tetragonal NiAgAl in I4mm, no. 107 by PET-OMat-S (machine-learned potential) (remark: without LO-TO splitting) -> top zone-centre optical mode 291 cm^-1
trigonal IrRhAg2 in P3m1, no. 156 by DFT-PBEsol (remark: without LO-TO splitting) -> top zone-centre optical mode 227 cm^-1
cubic TiNiSn in F-43m, no. 216, using the HfNiSn cell parameters by DFT-PBE (remark: without LO-TO splitting) -> top zone-centre optical mode 196 cm^-1 [measured: unstrained TiNiSn (F-43m): highest zone-centre phonon 255 cm⁻¹ (Raman spectroscopy)]
tetragonal Ti2VC3 in I4/mmm, no. 139 by PET-OMAD-S (machine-learned potential) (remark: without LO-TO splitting) -> top zone-centre optical mode 714 cm^-1
TaSiC2 in P3m1 by DFT-PBEsol (remark: without LO-TO splitting) -> top zone-centre optical mode 727 cm^-1
B1 TiC, 9 GPa by MACE-MPA-0 (machine-learned potential) (remark: without LO-TO splitting) -> top zone-centre optical mode 494 cm^-1
hexagonal CdS in P63mc, no. 186 by DFT-PBEsol (remark: without LO-TO splitting) -> top zone-centre optical mode 297 cm^-1 [measured: CdS (F-43m): highest zone-centre phonon 246 cm⁻¹ (film, 4.1 nm, 100 K, in situ resonant Raman)]
hcp Sr in P63/mmc, no. 194 by AM05 (remark: without LO-TO splitting) -> top zone-centre optical mode 111 cm^-1
cubic ScSe in Fm-3m, no. 225, using the LaSe cell parameters by DFT-PBE (remark: without LO-TO splitting) -> top zone-centre optical mode 52 cm^-1
cubic LiBaF3 in Pm-3m, no. 221, 6 GPa by DFT-PBEsol (remark: without LO-TO splitting) -> top zone-centre optical mode 455 cm^-1
L21 HfAu2In by DFT-PBEsol (remark: without LO-TO splitting) -> top zone-centre optical mode 129 cm^-1
monoclinic Ga2S3 in Cc by DFT-PBEsol (remark: without LO-TO splitting) -> top zone-centre optical mode 392 cm^-1 [measured: highest zone-centre phonon 407 cm⁻¹ (powder, Raman scattering)]